Simulation summary

We ran r²SCAN on LaNi<sub>4</sub>Si (Cmmm) and found that its volume is 14.1 Å³/atom.
We ran HSE06 on ordered AlP<sub>0.5</sub>Sb<sub>0.5</sub> (I-42d) (under uniaxial strain of -2.4% in the [100] direction, other dimensions fixed) and found that its mean distance to the nearest neighbour is 2.436 Å, its shortest distance from P to its first shell of neighbours is 2.371 Å and its longest distance from P to its first shell of neighbours is 2.374 Å.
When Ga<sub>3</sub>PAs<sub>2</sub> (I-4m2) (with the lattice vectors of In<sub>3</sub>PAs<sub>2</sub>) is calculated with GFN1-xTB (tight binding), the shear modulus (Hill average) is 24.12 GPa, the Young's modulus (Hill average) is 55.62 GPa, the elastic constant C11 is 61.07 GPa, the elastic constant C12 is 6.47 GPa, the elastic constant C13 is 12.68 GPa and the elastic constant C33 is 54.69 GPa.
When Co<sub>2</sub>Pt<sub>2</sub>CuRu<sub>2</sub> (Pm) is calculated with SevenNet-l3i5 (machine-learned potential) (remark: without LO-TO splitting), the highest zone-center phonon frequency is 310 cm-1.
When C<sub>12</sub>H<sub>10</sub>Cl<sub>2</sub>HgN<sub>2</sub>O<sub>4</sub> (P-1) (pressure: 0.5 GPa) is calculated with HSE06+D3, the lattice constant a is 3.770 Å, the lattice constant b is 6.405 Å, the lattice constant c is 14.34 Å, the density is 2.542 g/cm³, the mean distance to the nearest neighbour is 1.270 Å and the shortest distance from N to its first shell of neighbours is 1.325 Å. When C12H10Cl2HgN2O4 (P-1) is measured, a = 3.83, b = 6.563, c = 14.583 Å (single crystal, 298 K, single-crystal X-ray diffraction, on the paper's own axes).
When lead sesquioxide (P2<sub>1</sub>/c) is calculated with MACE-MPA-0 (machine-learned potential), the formation energy is -1.13 eV/atom. As measured, it has a formation enthalpy of -491.7 kJ/mol (298 K).
When PbWO3 (Cmmm) is calculated with r2SCAN-L, the density of states within about 0.4 eV of the Fermi level is 0.440 states/eV per atom.
When Au<sub>4</sub>InSb<sub>3</sub> (Cmmm) is calculated with SCAN, the density of states within about 0.2 eV of the Fermi level is 0.457 states/eV per atom.
When Fe<sub>3</sub>SnSe<sub>2</sub> (P6<sub>3</sub>/mmc) (with the lattice vectors of Fe<sub>3</sub>SnTe<sub>2</sub>) is calculated with rVV10, the mean distance to the nearest neighbour is 2.484 Å and the mean distance from the Se site to its 4 nearest neighbours is 2.645 Å.
When Ca<sub>6</sub>Sc<sub>2</sub>O (Fm-3m) is calculated with r²SCAN, the lattice constant a is 10.40 Å, the density is 2.046 g/cm³ and the mean distance to the nearest neighbour is 2.732 Å.
We ran MACE-MPA-0 (machine-learned potential) on manganese telluride (P6<sub>3</sub>/mmc) (+1% biaxial strain parallel to (0001)) and found that its volume is 24.1 Å³/atom. Measurements on unstrained MnTe (P63/mmc) find a volume of 25.25 Å³/atom (diffraction).
We ran r²SCAN on La<sub>6</sub>Mn<sub>2</sub>InGaS<sub>14</sub> (P3) (ferromagnetic (0001) sheets with alternating magnetization) and found that its net magnetic moment is 0.00 μB/atom.
When Pr<sub>2</sub>GeBr<sub>2</sub> (P-3m1) is calculated with rev-vdW-DF2, the net magnetic moment is 0.80 μB/atom.
We ran PBEsol on CoAg3Al3 (R3m) and found that its volume is 15.2 Å³/atom.
We ran HSE06 on FeInO<sub>4</sub> (I4<sub>1</sub>md) (remark: doubtful: this method may have relaxed the cell to another structure than the given one) and found that its volume is 11.8 Å³/atom.
When ordered Hg<sub>0.5</sub>Mg<sub>0.5</sub>S (R3m) is calculated with AM05, the formation energy is -0.78 eV/atom.
When Hf<sub>2</sub>ZrVMn<sub>2</sub>Si<sub>4</sub> (Cm) ([010] axis strained uniaxially by +1.6%) is calculated with HISS+SOC, the calculated band gap is 0.00 eV.
When Na2YSbTe4 (P2/m) is calculated with PBEsol, the volume is 30.9 Å³/atom.
When 6R-tantalum diselenide is calculated with r2SCAN+D3(BJ), the volume is 21.9 Å³/atom. When TaSe2 (P63/mmc) is measured, the volume is 21.58 Å³/atom (diffraction).
When CaO<sub>6</sub>Br<sub>2</sub> (C2/c) is calculated with r2SCAN+rVV10, the formation energy is -0.80 eV/atom. When CaO6Br2 (phase not stated) is measured, the formation enthalpy is -163.9 kcal/mol (298 K).
We ran r²SCAN on Zr<sub>4</sub>Fe<sub>7</sub>Ge<sub>6</sub> (Im-3m) (+4.5% biaxial strain parallel to (001)) and found that its volume is 15.9 Å³/atom.
When Ba2Mn3Sb2O2 (I4/mmm) is calculated with PBEsol, the formation energy is -1.11 eV/atom.
When SrRu<sub>2</sub>Se<sub>6</sub> (P-31m) is calculated with SOGGA11, the density of states within about 0.2 eV of the Fermi level is 0.292 states/eV per atom, the shear modulus (Hill average) is 34.36 GPa, the Young's modulus (Hill average) is 89.79 GPa, the elastic constant C11 is 136.4 GPa, the elastic constant C12 is 79.10 GPa and the elastic constant C13 is 44.64 GPa.
When In<sub>6</sub>GaAlN<sub>8</sub> (P3m1) (+2.4% biaxial strain parallel to (0001)) is calculated with r²SCAN, the volume is 14.8 Å³/atom.